DFT results

CePt3Be2 (P6/mmm, #191) by r2SCAN → average volume per atom 15 A^3/atom
CaRh2As2 (I4/mmm, #139) by r2SCAN → g(EF) 0.53 per eV per atom
B (Pnnm, #58) by r2SCAN with spin–orbit coupling → r²SCAN energy gap with spin-orbit interaction 1.61 eV; vs observed: band gap = 2.1 eV (γ (orthorhombic))
Sc2NiRh (P4/mmm, #123) by r2SCAN → magnitude of e²qQ/h at the Ni site 0.262 MHz, highest pure quadrupole resonance frequency of nickel 0.131 MHz, principal component of the electric field gradient at the rhodium site -2.07 ×10²¹ V/m², electric field gradient asymmetry η at the rhodium nucleus 0.00
Mg2NiAs2 (P63/mmc, #194) by r2SCAN → hyperbolic spectral bandwidth Δ(ħω) 0.20 eV, avg. Im ε_inter for λ from 800 to 2500 nm 33
Ni2B (Fddd, #70) by r2SCAN → Fermi-level DOS projected onto Ni 3d orbitals (per eV per Ni atom) 0.74, Fermi-level DOS projected onto B 2p orbitals (per eV per B atom) 0.27
LaPdAuGa2 (P4/nmm, #129) by r2SCAN → average volume per atom 20 A^3/atom
Y2Ti2O7 (P21, #4) by r2SCAN shifted to the HSE06 gap → n(589 nm) at 4° from c 2.16, refractive index at 589 nm nearly parallel to a* 2.19, refractive index along the b axis at 589 nm 2.23; vs observed: Y2Ti2O7 (Fd-3m): refractive index = 2.34 (quoted bulk value)
MgCo5(P2O7)4 (P-1, #2) by r2SCAN+U → m*_DOS (electrons) 20 m_e, Nc at 300 K 2.3e+21 cm^-3, energy separation to the next conduction band of the same spin 0.00 eV, m*_DOS,h 13 m_e, NV (300 K) 1.2e+21 cm^-3, energy separation to the next valence band of the same spin 0.61 eV
TiAu4In (Pmmm, #47) by r2SCAN → local magnetic moment on Ti 0.65 μ_B
Ca4InGe (C2/c, #15) by r2SCAN → hyperbolic spectral bandwidth Δ(ħω) 0.10 eV, avg. Im ε_inter for λ from 800 to 2500 nm 30
CaNi2Ga2B (P4/mmm, #123) by r2SCAN → Ni–B nearest-neighbor distance 1.98 Å, Ni–Ga nearest-neighbor distance 2.45 Å, Ca–B nearest-neighbor distance 2.75 Å